Computed values

| formula | symmetry | case | theory | result | experiment |
|---|---|---|---|---|---|
| rhombohedral titanium niobium germanide (TiNb5Ge3) | R3, no. 146 | - | r2SCAN | volume 18 A^3/atom | - |
| Ba2Mg4GaSn3 | P-4m2 | +1.5% uniaxial strain along [001], other dimensions held | PBEsol | electronic DOS in a window of about ±0.2 eV centered on the Fermi energy 0.369 states/eV per atom; energy difference ΔE with respect to the unstrained lattice 1.180 meV per atom; uniaxial tensile stress (negative in compression) 1.056 GPa | - |
| triclinic KRbSe2O8F2 | P1, no. 1 | (010)-plane biaxial strain: -2% | HSE06 | calculated E_g^dir 5.709 eV | - |
| BaBiO3 | Pm-3m | - | TM | volume 17 A^3/atom | BaBiO3 (C2/m): volume = 16.51 Å³/atom (diffraction) |
| Al3InN4 | Pm-3m | - | PET-OMat-S (machine-learned potential) | volume 10 A^3/atom | - |
| orthorhombic sodium tantalum niobium oxide (Na2TaNbO6) | Imm2, no. 44 | - | PBEsol | calculated E_g^dir 2.076 eV | - |
| W4ReMo3Sn4 | Amm2 | -1.5% biaxial strain in the (100) plane | r2SCAN | volume 18 A^3/atom | - |
| Ba2FeNbO6 | Fm-3m | - | r2SCAN | largest local magnetic moment (spin contribution) 4.120 μ_B; structural energy difference relative to the P4/mmm form -33.65 meV per atom | - |
| HfTiO4 | P-421m | +1% biaxial strain in the (001) plane | HSE06 | calculated E_g^dir 4.018 eV | - |
| tetragonal Hf2MnIr2NiAl2 | P-4m2, no. 115 | - | HSE06 | lowest zone-center optical phonon frequency (negative if imaginary) 102.1 cm⁻¹ | - |
| tetragonal uranium chromium carbide (UCr4C4) | I4/m, no. 87 | - | HSE06 | calculated bandgap 0.0 eV | - |
| cubic LaMnO3 | - | - | LAK | net magnetization 0.8 μB/atom | - |
| cubic barium iridium nickel oxide (Ba2IrNiO6) | Fm-3m, no. 225 | - | LDA+U | net magnetization 0.4 μB/atom | - |
| Cr6AlP | Pm-3 | - | SevenNet-l3i5 (machine-learned potential) | E_f -0.3 eV atom⁻¹ | - |
| orthorhombic uranium arsenide (UAs2) | Pnma, no. 62 | (100) biaxial strain, ε_∥ = +3.6%, ε_⊥ = 0 | HSE06 | calculated bandgap 0.0 eV | unstrained UAs2 (P4/nmm): band gap = 0 eV (a metal, no gap) |
| monoclinic Ca-Ni-Al compound Ca4Ni4Al | C2/m, no. 12 | (010)-plane biaxial strain: +0.75% | PBEsol | volume 20 A^3/atom | - |
| CaRu2S5O | Cm | -2% uniaxial strain along [100] | r2SCAN | maximum distance from Ca to its first-shell neighbors 2.216 Å; mean transverse normal strain 0.689 % | - |
| Ga4Al3P6As | R3m | - | PBEsol | reciprocal of the direction-averaged inverse hole effective mass 0.316 m0 | - |
| orthorhombic Co-Ni compound Co7Ni5 | Pmm2, no. 25 | uniaxial strain ∥ [001]: +3% | rev-vdW-DF2 | net magnetization 1.2 μB/atom | - |
| Ta6Mo | I4/mmm | at 1.5 GPa | OFR2 | volume 17 A^3/atom | - |
| ScPt2Ni | I4/mmm | - | PET-OMat-S (machine-learned potential) | bulk modulus B 171 GPa | - |
| tetragonal Rh-Cu-Ni-Al compound Rh6CuNiAl4 | I4/mmm, no. 139 | - | r2SCAN | net magnetization 0.2 μB/atom | - |
| ScSeCl | Pmmn | - | LDA | electron effective mass m* 1.12 m0 | - |
| rhombohedral MgGeN2 | R-3m, no. 166 | uniaxial strain ∥ [1-100]: +1% | r2SCAN | volume 9 A^3/atom | - |